Experiment gives FeHoO3 (Pnma) a size of the birefringence of 0.042 (orthorhombic perovskite, at 633 nm). According to HSE06, FeHoO3 perovskite (remark: of the electrons alone, at long wavelengths) has a refractive index of 2.23 and a birefringence of 0.0531.
As measured, CePt (Cmcm) has a = 3.884, b = 10.845, c = 4.516 Å (diffraction, on the paper's own axes). At the rev-vdW-DF2 level, CePt (space group Cmcm) shows a cell parameter a of 3.831 Å, a cell parameter along the b axis of 11.039 Å and a c lattice constant of 4.393 Å.
At the revPBE level, monoclinic Ca4GdO10B3 (space group Cm, monoclinic) shows a calculated minimum direct band gap of 3.15 eV.
At the rev-vdW-DF2 level, benitoite-type TiBaSi3O9 shows a shear modulus (isotropic average) of 57.1 GPa, an E_iso of 147 GPa, a ν (polycrystalline) of 0.286, a second-order elastic constant C11 of 184 GPa, a second-order elastic constant C12 of 65.7 GPa and a second-order elastic constant C13 of 80.6 GPa.
Experiment gives Bi2Mg2Ca (P-3m1) a volume of 29.57 Å³/atom (173 K, diffraction). At the B3LYP level, trigonal Bi2Mg2Ca (space group P-3m1, trigonal) shows a volume per atom of 31.1 Å^3/atom.
According to HSEsol, L21 GaMnRu2 has a ΔH_f of -0.34 eV per atom.
In experiments on InRbS2 (C2/c), the volume is 29.33 Å³/atom (diffraction). At the HSEsol level, monoclinic InRbS2 (space group C2/c, monoclinic) shows a volume per atom of 29.2 Å^3/atom.
When WO2 (P21/c) is measured, the volume is 11.09 Å³/atom (diffraction). According to revPBE, monoclinic WO2 (space group P21/c) has a volume per atom of 11.5 Å^3/atom.